At the DFT-PBEsol level, AlMo<sub>5</sub> (Cmmm) (+0.75% biaxial strain in the (010) plane) shows an atomic volume of 15.3 Å³/atom.

According to BLYP, Sn3Ge12C (P3m1) has an atomic volume of 26.9 Å³/atom.

According to DFT-HSE06, HfSc<sub>2</sub>Pt<sub>2</sub>Ag<sub>3</sub> (Amm2) (at 5 GPa) has an atomic volume of 18.3 Å³/atom.

At the vdW-DF3-opt2 level, ordered Si<sub>0.75</sub>Ge<sub>0.25</sub>C (Amm2) (at 6 GPa) shows an atomic volume of 11.0 Å³/atom.

According to rigid-ion Morse (force field), alpha-SrSiO<sub>3</sub> has an atomic volume of 15.4 Å³/atom. Experimentally, it has a volume of 14.92 Å³/atom (293 K, diffraction).

At the TM level, KHg<sub>4</sub>Bi<sub>3</sub> (P4/mmm) shows an atomic volume of 31.1 Å³/atom.

At the DFT-r2SCAN level, BiCoO3 (R3m) shows an atomic volume of 11.8 Å³/atom.

At the Stillinger-Weber (force field) level, ordered ZnS<sub>0.25</sub>Se<sub>0.25</sub>Te<sub>0.5</sub> (P-4m2) shows an atomic volume of 24.9 Å³/atom.

According to DFT-r2SCAN, Mg<sub>2</sub>Hg<sub>3</sub>ZnS<sub>6</sub> (P3m1) has an atomic volume of 23.8 Å³/atom.

According to DFT (LDA), TiSe2 (P63/mmc) has an atomic volume of 20.4 Å³/atom. As measured, TiSe2 (P-3m1) has a volume of 21.80 Å³/atom (diffraction).

According to DFT-r2SCAN, Y<sub>3</sub>Fe<sub>2</sub>B<sub>2</sub>N<sub>3</sub> (I4/mmm) (no spin) has an atomic volume of 12.0 Å³/atom.

At the DFT-r2SCAN level, BaNb<sub>5</sub>O<sub>8</sub> (P4/m) (+1.5% biaxial strain in the (001) plane) shows an atomic volume of 13.2 Å³/atom.

According to PET-MAD-S 1.6 (machine-learned potential), Co<sub>2</sub>OS (I-42d) (remark: not the ground state; doubtful: it relaxed to a cell whose proportions differ from the given one's by over 8%) has an atomic volume of 12.1 Å³/atom.

According to DFT-PBEsol, ordered Mg<sub>0.5</sub>Zn<sub>0.5</sub>S<sub>0.5</sub>Se<sub>0.5</sub> (R3m) (+2% biaxial strain in the (10-10) plane) has an atomic volume of 23.0 Å³/atom.

According to PBEsol+D3, SnZnSe<sub>2</sub> (P3m1) has an atomic volume of 26.6 Å³/atom.

According to DFT-PBEsol, GaS (P6<sub>3</sub>/mmc) (started as NiAs type) has an atomic volume of 17.6 Å³/atom.

According to DFT-PBEsol, V<sub>3</sub>Rh<sub>3</sub>Co<sub>2</sub> (Immm) (at 12 GPa) has an atomic volume of 11.8 Å³/atom.

According to DFT-r2SCAN, Be2ZnCd2SSe4 (Cm) (P1 order with 50% unlike pairs) has an atomic volume of 21.9 Å³/atom.

At the DFT-PBEsol level, TiFe<sub>2</sub>Cd (P4/mmm) (remark: doubtful) shows an atomic volume of 13.9 Å³/atom.

At the DFT-PBEsol level, La<sub>2</sub>Zr<sub>2</sub>Se<sub>7</sub> (Fd-3m) shows an atomic volume of 27.6 Å³/atom.

According to DFT-PBEsol, ordered ZrPtS<sub>3.5</sub>Se<sub>0.5</sub> (Cm) (at 4 GPa) has an atomic volume of 18.7 Å³/atom.

According to DFT-r2SCAN, Co2V2Se3S3 (Pm) has an atomic volume of 16.3 Å³/atom.

At the PET-MAD-S 1.6+D3(BJ) (machine-learned potential) level, C<sub>3</sub>H<sub>5</sub>Br<sub>5</sub>NNb (Pna2<sub>1</sub>) shows an atomic volume of 19.7 Å³/atom.

According to DFT-PBEsol, BaPbHf2O6 (Fm-3m) has an atomic volume of 14.2 Å³/atom.

According to mBEEF, NbVInC (P-3m1) has an atomic volume of 14.4 Å³/atom.

According to PET-MAD-S 1.6 (machine-learned potential), Hf<sub>6</sub>NO (P-3) (-1% biaxial strain in the (0001) plane) has an atomic volume of 16.9 Å³/atom.

According to r2SCAN+rVV10, MnCl<sub>2</sub> (Cmc2<sub>1</sub>) has an atomic volume of 22.5 Å³/atom.

According to DFT-PBEsol, La<sub>4</sub>Tl<sub>2</sub>O (I4/mmm) has an atomic volume of 28.7 Å³/atom.

At the r2SCAN+SOC level, Ir8Li3CuGe4 (I4/mmm) shows an atomic volume of 13.1 Å³/atom.

According to DFT-PBEsol, SiO<sub>2</sub> (I4<sub>1</sub>/amd) has an atomic volume of 20.1 Å³/atom. Experiment gives SiO2 (P3221) a volume of 12.57 Å³/atom (diffraction).

According to SevenNet-0 (machine-learned potential), Zn<sub>5</sub>In<sub>2</sub>Se<sub>8</sub> (I-4m2) has an atomic volume of 26.0 Å³/atom.

According to MACE-MPA-0+D3(BJ) (machine-learned potential), C20H17N3O3 (P1) has an atomic volume of 10.2 Å³/atom. In the lab, it shows a volume of 10.45 Å³/atom (293 K, diffraction).